DFT results

## PtCu2Zn5 (space group I4/mmm)
r2SCAN results
volume: 13.2 Å³/atom

## GdScAl2 (space group Fm-3m)
r2SCAN results
volume: 21.4 Å³/atom

## hexagonal CoNiP
r2SCAN results
volume: 10.5 Å³/atom

## Sc2In (space group P63/mmc)
r2SCAN results
volume: 23.0 Å³/atom

## tetragonal thallium monoselenide (space group I4/mcm)
PBE results
volume: 30.4 Å³/atom
measured: volume 28.02 Å³/atom (diffraction)

## NaBaSb (space group P-62m)
PBE results
volume: 35.8 Å³/atom

## SrCuScS3 (space group P21/m)
HSEsol results
volume: 20.2 Å³/atom

## Li4CoCl6F (space group F-43m)
r2SCAN results
volume: 20.3 Å³/atom

## MnOF (space group P21/c)
r2SCAN+U results
volume: 11.6 Å³/atom

## TcCuAl2 (space group Fm-3m)
r2SCAN results
volume: 13.3 Å³/atom

## Rb2LiVO4 (space group I-4)
r2SCAN results
volume: 16.3 Å³/atom
measured: Rb2LiVO4 (Cmc21): volume 17.05 Å³/atom (diffraction)

## BaCo2O4 (space group P21/m)
HSE06 results
volume: 12.2 Å³/atom

## Cs2Au2Se3 (space group C2/c)
r2SCAN+rVV10 results
volume: 33.0 Å³/atom
measured: volume 33.66 Å³/atom (diffraction)

## cubic Mn2RuGa
r2SCAN results
volume: 13.9 Å³/atom

## Li2CuFeO4 (space group I-4m2)
r2SCAN+U results
volume: 8.7 Å³/atom

## B2 strontia
PBE results
volume: 15.4 Å³/atom
measured: SrO (Fm-3m): volume 17.01 Å³/atom (diffraction)

## Mo2BrF5 (space group Cm)
r2SCAN+rVV10 results
volume: 16.9 Å³/atom

## 2H-molybdenum(IV) telluride (space group P63/mmc)
r2SCAN+rVV10 results
volume: 25.8 Å³/atom
measured: volume 24.96 Å³/atom (diffraction)

## Ti2FeAu2 (space group I4/mmm)
r2SCAN results
volume: 15.7 Å³/atom

## Pa3VSb5 (space group P63/mcm)
r2SCAN+rVV10 results
volume: 24.9 Å³/atom

## Cs3NiO4 (space group I-42m)
r2SCAN+rVV10 results
volume: 23.3 Å³/atom

## TlSb4F13 (space group I-4)
r2SCAN+rVV10 results
volume: 15.9 Å³/atom
measured: volume 16.99 Å³/atom (295 K, diffraction)

## NaInTe2 (space group I4/mcm)
HSE06 results
volume: 31.6 Å³/atom
measured: volume 31.53 Å³/atom (diffraction)

## Pb2HgF6 (space group P31c)
PBEsol results
volume: 15.0 Å³/atom

## Th3P4-type Th3As4
r2SCAN+U results
volume: 25.2 Å³/atom

## MnNiAs2 (space group P-3m1)
r2SCAN results
volume: 15.4 Å³/atom

## Tl2Hg3S4 (space group Ibam), no spin
r2SCAN+rVV10 results
volume: 25.8 Å³/atom
measured: Tl2Hg3S4 (C2/c): volume 25.07 Å³/atom (293 K, diffraction)

## Cs6SnI2 (space group P4/mnc)
PBE results
volume: 83.9 Å³/atom

## V2(BO3)(CO3) (space group P2/c)
r2SCAN results
volume: 9.6 Å³/atom

## lanthanum cobalt oxide (LaCoO3) (space group Pnma)
r2SCAN results
volume: 11.0 Å³/atom
measured: LaCoO3 (Pm-3m): volume 11.15 Å³/atom (diffraction)

## LiSi2BO6 (space group C2/c)
r2SCAN+rVV10 results
volume: 10.9 Å³/atom
measured: LiSi2BO6 (P21): volume 11.12 Å³/atom (diffraction)

## BaRuSn4 (space group I4/mcm)
r2SCAN results
volume: 28.6 Å³/atom